Simulation summary

Calculations on ordered Ga₀.₅Al₀.₅P(11-20) (space group R-3m, rhombohedral) (film thickness 3.8 Å) with r2SCAN+rVV10 yield a CBM depth below vacuum of 4.45 eV.
With rVV10, we obtain for an iodine-on-tellurium substitution (site 2 of 2) in mitrofanovite Pt₃Te₄ (1/16 substitution) a substitution energy E_sub of 0.11 eV.
With r2SCAN+rVV10, we obtain for Ge2BiInTe5 (space group P3m1) a lattice parameter a of 4.231 Å and a c of 17.54 Å.
Calculations on a tin-on-indium substitution (site 4 of 8) in ordered InP₀.₇₅As₀.₂₅ (space group P3m1, trigonal) (1/24 substitution) with r2SCAN+D3(BJ)-ATM yield a computed largest gap near EF of 0.525 eV and a computed highest occupied to lowest unoccupied eigenvalue gap of 0.000 eV.
With r2SCAN+SOC, we obtain for Al₂Rh(10-10) (space group P-62m, hexagonal) (film thickness 18.4 Å) an E_vac − EF of 4.64 eV.
Calculations on a phosphorus-on-tellurium substitution (site 6 of 6) in ZnHg₂Cd₃Te₆ (space group P1, triclinic) (1/18 substitution) with DFT (r2SCAN) yield a lattice parameter a of 4.539 Å, a cell parameter along the b axis of 9.112 Å, a c of 10.22 Å, a mean dopant–neighbour distance over the 4 closest atoms of 2.467 Å and a relative change in volume per atom of -2.058 %.
Calculations on a (110) film of Y5Te (about 13 Å thick, with La for the outermost Y) with hybrid DFT (HSE06) yield a density of states N(E) averaged over approximately EF ± 0.2 eV of 1.033 states/eV per atom.
Calculations on CrNbTe₅(010) (space group P2₁/m, monoclinic) (film thickness 5.7 Å) with DFT (r2SCAN) yield a CBM depth below vacuum of 4.45 eV.
With r2SCAN+rVV10, we obtain for a neutral missing tantalum atom (site 1 of 2) in ordered Ta₀.₇₅Nb₀.₂₅Co₃ (space group P-6m2, hexagonal) (48-atom simulation cell) a density of states N(E) averaged over approximately EF ± 0.4 eV of 0.690 states/eV per atom, a spin polarization near the Fermi level of -55.24 %, a net μ_spin per cell of 28.9 μ_B and a largest local spin magnetic moment μ_spin of 1.504 μ_B.
Calculations on BiAu₄Pd₄(100) (space group I4/mmm, tetragonal) (film thickness 8.7 Å) with DFT (r2SCAN) yield an average distance from each atom to its closest neighbor of 2.788 Å, a slab thickness d between the centres of the outermost atoms of 7.027 Å and a closest atom–atom distance of 2.764 Å.
With mBEEF, we obtain for neutral interstitial oxygen in Hf₆GeAs₂ (space group P31m, trigonal) (27-atom simulation cell) a density of states N(E) averaged over approximately EF ± 0.4 eV of 0.448 states/eV per atom.
With DFT (PBEsol), we obtain for the (101) surface of Mg5Pt3 (space group I4/mcm) (11.7 Å film) an E_vac − EF of 3.71 eV.
With hybrid DFT (HSE06), we obtain for a (001) film of TiZrSi (roughly 7 angstroms thick, using the ordered phase's crystallographic axes, outermost zirconium atoms replaced by niobium) a computed band gap of 0.00 eV.
With HSEsol, we obtain for AlCu₁₁(10-10) (space group P-62m, hexagonal) (film thickness 11.4 Å) a computed band gap of 0.00 eV.
With EAM (force field), we obtain for Al₆NiFe₅ (space group Cmmm, orthorhombic) an isotropic shear modulus μ (Hill approximation) of 37.27 GPa, a Hill Young's modulus EH of 96.29 GPa, a Poisson's ratio νH in the Hill approximation of 0.292, an aggregate compressional wave velocity VP of 4.959 km s⁻¹, a S-wave velocity of the polycrystalline material of 2.689 km s⁻¹ and a Debye characteristic temperature from elastic data of 375.9 K.
With SOGGA, we obtain for Sn₂Pb₅S₇ (space group P-1, triclinic) (remark: doubtful: it includes the strain energy of another functional's geometry) a formation energy per atom of -0.50 eV per atom.
Calculations on an arsenic-on-silicon substitution (site 2 of 5) in Si₄C (space group Imm2, orthorhombic) (1/40 substitution) with HSE12s yield a density of states N(E) averaged over approximately EF ± 0.4 eV of 0.077 states/eV per atom.
With PET-MAD-S 1.6 (machine-learned potential), we obtain for ScYAs (space group P4/nmm, tetragonal) an incompressibility of 77 GPa.
With PET-MAD-S 1.6 (machine-learned potential), we obtain for GaAl₅Ag₂Ca₂ (space group Amm2, orthorhombic) an incompressibility of 67 GPa.
With DFT (LDA), we obtain for Ca2CdO3 (space group Immm) (remark: doubtful) a harmonic mean of the directional hole effective masses of 1.117 m_0.
Calculations on a neutral missing iron atom in FeSc₃C₃ (space group Cmcm, orthorhombic) (28-atom simulation cell) with HISS yield a density of states N(E) averaged over approximately EF ± 0.4 eV of 0.188 states/eV per atom, a spin polarization near the Fermi level of 91.73 %, a net μ_spin per cell of 4 μ_B and a largest local spin magnetic moment μ_spin of 2.002 μ_B.
Calculations on Zr4CoNi3 (space group Pmm2) with hybrid DFT (HSE06) yield a density of states N(E) averaged over approximately EF ± 0.4 eV of 0.567 states/eV per atom.
Calculations on Pd₁₆ScZr (space group C2/m, monoclinic) with DFT (r2SCAN) yield a Sc–neighbour distance averaged over the 12 closest atoms of 2.786 Å and a Zr–neighbour distance averaged over the 12 closest atoms of 2.787 Å.
Calculations on ZnCd₄SeTe₄(100) (space group I-4m2, tetragonal) (film thickness 4.5 Å) with hybrid DFT (HSE06) yield an ionisation energy of 5.86 eV.
Calculations on Pt₄NiSc (space group Cmmm, orthorhombic) with MACE-MPA-0 (machine-learned potential) yield an incompressibility of 181 GPa.
Measurements on undoped Ag3PS4 (Pmn21) find a band gap of 2.43 eV (powder, diffuse reflectance). Calculations on a germanium-on-silver substitution (site 1 of 2) in Ag₃PS₄ (space group Pmn2₁, orthorhombic) (1/12 substitution) with DFT (PBEsol) yield a computed largest gap near EF of 0.748 eV and a computed highest occupied to lowest unoccupied eigenvalue gap of 0.000 eV.
Calculations on NiAuSb(110) (space group F-43m, cubic) (film thickness 10.6 Å) with DFT (LDA) (remark: doubtful) yield a density of states N(E) averaged over approximately EF ± 0.2 eV of 0.648 states/eV per atom.
With hybrid DFT (HSE06), we obtain for a neutral As vacancy (site 5 of 6) in GaAlAs2 (space group P3m1) (48-atom cell) a computed highest occupied to lowest unoccupied eigenvalue gap of 0.000 eV.
With DFT (r2SCAN), we obtain for AgCu₃P₄Se₄ (space group Pm, monoclinic) a Cu–neighbour distance averaged over the 4 closest atoms of 2.365 Å and an Ag–neighbour distance averaged over the 4 closest atoms of 2.565 Å.
Calculations on AgLiC₂(11-20) (space group P-6m2, hexagonal) (film thickness 3.8 Å) with optB88-vdW yield a computed band gap of 2.86 eV.
Calculations on UCs₂O₄(100) (space group I4/mmm, tetragonal) (film thickness 8.7 Å) with r2SCAN+D3(BJ)-ATM yield a CBM depth below vacuum of 2.02 eV.
As measured, InP (F-43m) has an electron affinity of 4.3 eV ((100) face, cleaned and annealed surface, UV photoemission). Calculations on InP(100) (space group P4₂/mnm, tetragonal) (film thickness 17.9 Å) with HSE12s yield a CBM depth below vacuum of 3.95 eV.